Calculated properties

Compound & Symmetry & System & Method & Remark & Computed band gap [eV] & expt. \\
\hline
tetragonal ZrIr₂Co & P4/mmm & (100)-plane biaxial strain: -3.6% & WC & - & 0.0 & - \\
cubic GdPd₃B & Pm3̄m & - & DFT-HSE06 & - & 0.0 & - \\
monoclinic Rb₂K₂AgAuAs₂ & Pm & - & DFT-HSE06 & - & 1.7 & - \\
cubic hafnium orthosilicate (HfSiO₄) & F4̄3m & uniaxial [110] strain of +2.4%, laterally clamped & evGW0@r²SCAN & - & 7.4 & unstrained HfSiO4 (amorphous): band gap = 6.0 eV \\
trigonal CsRbMgFeH₆ & P3m1 & - & N12-SX & - & 3.7 & - \\
tetragonal carbon dioxide (CO₂) & P4₂/mnm & initially P42/mnm & RS-DDH & - & 11.6 & - \\
monoclinic CoNiCu₃Al₅ & Cm & - & MS-PBEl & - & 0.0 & - \\
Rb3VTe4 & I-43m & on the lattice of K3VTe4 & HSE03 & - & 1.3 & - \\
tetragonal K₂CuAuCl₆ & I4/mmm & (001)-plane biaxial strain: +1.5% & r²SCAN0 & doubtful: the step to a band edge, which was taken from another method's bands, may not hold here & 1.8 & - \\
orthorhombic silver tetrathiophosphate (Ag₃PS₄) & Pmn2₁ & uniaxial [010] strain of -2.4% & DFT-PBEsol & - & 1.0 & unstrained Ag3PS4 (Pmn21): band gap = 2.43 eV (powder, diffuse reflectance) \\
tetragonal silicon dioxide (SiO₂) & I4/m & fixed GeO₂ cell & DFT-PBEsol & - & 3.7 & unstrained SiO2 (amorphous, fused silica): band gap = 8.9 eV \\
trigonal zinc titanium nitride (ZnTiN₂) & P3m1 & - & TASK & - & 1.6 & - \\
WSe2 & P-6m2 & - & DD-r²SCANH & - & 1.9 & WSe2 (P-6m2): optical gap = 1.74 eV (film, 1 layer, 12 K, micro-photoluminescence) \\
Nb3VO6 & P6322 & - & DFT-PBEsol & - & 0.0 & - \\
tetragonal MoCuAl₂ & P4/mmm & (100)-plane biaxial strain: +2.4% & DFT-PBEsol & - & 0.0 & - \\
triclinic NbMoWPt₂Si₆ & P1 & P1 atomic arrangement with 0% mixed pairs & HSEsol & - & 0.0 & - \\